crystal, symmetry, method, remark, result, measured
MnSn2, "I4/mcm, No. 140", r2SCAN, -, density 7.65 g/cm³; energy above competing phases 48 meV/atom; cohesive energy 3.21 eV/atom; states at Fermi level 0.36 per eV per atom, -
Na2SnS2 (100) surface, "Pbcn, No. 60", r2SCAN+rVV10, -, surface energy 0.2 J/m², -
SiBrCl2, "C2/m, No. 12", r2SCAN, -, net moment 0.0 μB per atom, -
PdS2, "C2/c, No. 15", Boltzmann equation in r2SCAN, -, "share of the lattice thermal conductivity that is tunnelling between modes at 300 K by the Boltzmann equation in r2SCAN 0.34 %; ratio of the best direction's lattice thermal conductivity to the worst's at 300 K by the Boltzmann equation in r2SCAN 2.84; lattice thermal conductivity in its worst direction at 300 K by the Boltzmann equation in r2SCAN 9.69 W/(m K); mean width of the phonons, as a share of their frequency, at 300 K by the Boltzmann equation in r2SCAN 0.53 %; mean lattice thermal conductivity in r2SCAN at 300 K 19.3 W/(m K)", -
MnZn8, "I4/mmm, No. 139", r2SCAN, -, share of sunlight that a flat surface absorbs 21 %; transmittance of daylight through a film 10 nm thick 14 %; plasmonic quality −ε1/ε2 at 250 nm 1.80; reflectance at 250 nm 74 %, -
hexagonal YGaO3, "P6_3cm, No. 185", an optimally tuned hybrid with spin-orbit coupling, -, calculated band gap 5.5 eV, -
Cu2InAlTe4, "I-4, No. 82", r2SCAN+rVV10, -, lattice thermal conductivity in its best direction at 300 K by the Boltzmann equation in r2SCAN 8.46 W/(m K), -
Cs2AgBiCl6 double perovskite, -, phonons at Γ and the response to a field (r2SCAN), -, "static permittivity, as AMSET was given it 11.1; polar phonon's effective energy 19 meV", -
PtBi2, "P31m, No. 157", r2SCAN, -, width of the hyperbolic range of photon energy 0.00 eV; chroma C* 2; lightness L* 84; redness a* -1; yellowness b* 1; least plasma energy over polarisations 3.00 eV, -
Ba2SnSe3F2, Pnma, r2SCAN, -, volume 26 Å³ per atom, volume = 25.42 Å³/atom (diffraction)
Ca3Ga4, Immm, "phonons alone in r2SCAN, at 300 K", -, "mean free path of electrons at 300 K in r2SCAN, with any correction for spin-orbit coupling 4.6 nm; phonon-limited resistivity at 300 K in r2SCAN, with any correction for spin-orbit coupling 47.22 μΩ cm", -
Cs2AgZn2, "R-3m, No. 166", r2SCAN+rVV10, the magnetic order is undecided, largest atomic moment 0.02 μB; magnetisation 0.02 T; size of the spin polarisation at Fermi level 22 %, -
ordered Mg0.5Hg0.5Te, "P-4m2, No. 115", r2SCAN, -, electronic permittivity by r2SCAN 7.91, -
CuAl2Se3I, P1, HSE06, -, calculated band gap 3.0 eV, -
LiCuIn2Se4, "I-4, No. 82", r2SCAN, -, net moment 0.0 μB per atom, -
Sb4Se3S3, Pmc21, BSE on r2SCAN, -, linear dichroism of the S K edge 0.24 Mb; depth of the S K edge's first peak under the conduction band by the Bethe-Salpeter equation -0.7 eV, -
Rb3LaSb2O6, "P-3m1, No. 164", r2SCAN+rVV10, -, energy of formation -2.2 eV per atom, -
LiAlSe2, "I-42d, No. 122", r2SCAN+rVV10, -, shear modulus 20 GPa; Young's modulus 51 GPa, -
Co6AlGe, P4/mmm, r2SCAN, -, largest atomic moment 1.99 μB; magnetisation 1.19 T; size of the spin polarisation at Fermi level 13 %; lead of parallel spins over the best other order 149 meV per magnetic atom, -
ordered Mg0.125Zn0.875Se, "F-43m, No. 216", G0W0 with the Wannier-Mott model (from r2SCAN), with the binding by the Wannier-Mott model, calculated optical gap by G0W0 and the Bethe-Salpeter equation 2.78 eV, -
Ta2S9, "P-1, No. 2", "AMSET without the carriers' screening of phonons (r2SCAN's bands fitted to HSE06's, with spin-orbit coupling)", -, mobility of electrons at 300 K by AMSET 14 cm²/(V s); peak power factor with electrons at 300 K by AMSET 5.7 μW/(cm K²); Seebeck coefficient with 10¹⁹ electrons per cm³ at 300 K by AMSET -445 μV/K; peak figure of merit with electrons at 300 K for an assumed lattice 0.16; mobility of electrons at 300 K by AMSET along the second-best axis 12 cm²/(V s); rate at which polar phonons scatter electrons in the pure crystal at 300 K 49.6 per ps, -
LiPd5, "C2/m, No. 12", r2SCAN, -, density 10.26 g/cm³; energy above competing phases 40 meV/atom; cohesive energy 3.84 eV/atom; states at Fermi level 1.09 per eV per atom, -
Tc2Al, "I4/mmm, No. 139", PBEsol, -, bulk modulus 245 GPa, -
CsSnS3, "P-1, No. 2", BSE on r2SCAN, -, linear dichroism of the S K edge 1.12 Mb; depth of the S K edge's first peak under the conduction band by the Bethe-Salpeter equation 1.4 eV, -